Within DD-r²SCANH, Pt(Sn) in NiSnF6 [R-3, no. 148] (1/4 substitution) is found to have a calculated largest energy gap near the Fermi level of 7.029 eV, a calculated electronic gap between occupied and empty levels of 7.029 eV, a net magnetic moment of the simulation cell (spin only) of 8 Bohr magnetons and a largest atomic spin magnetic moment of 1.851 Bohr magnetons.

Neutral Va(N) (site 5 of 5) in Ga8N7P [Cm, no. 8] (32-atom simulation cell) was studied in vdW-DF2, where its calculated largest energy gap near the Fermi level equals 0.664 eV and its calculated electronic gap between occupied and empty levels equals 0.000 eV.

Within PBEsol+D3(BJ), Ba(K) in KAuCdSe2 [P-1, no. 2] (1/6 substitution) is found to have a calculated largest energy gap near the Fermi level of 1.254 eV and a calculated electronic gap between occupied and empty levels of 0.000 eV.

Experimentally, LiCuIn2Se4 (alloy, I-42d) has a band gap of 1.5 eV. Within rev-vdW-DF2, LiCuIn2Se4 [I-42m, no. 121] is found to have a calculated largest energy gap near the Fermi level of 0.220 eV and a calculated electronic gap between occupied and empty levels of 0.220 eV.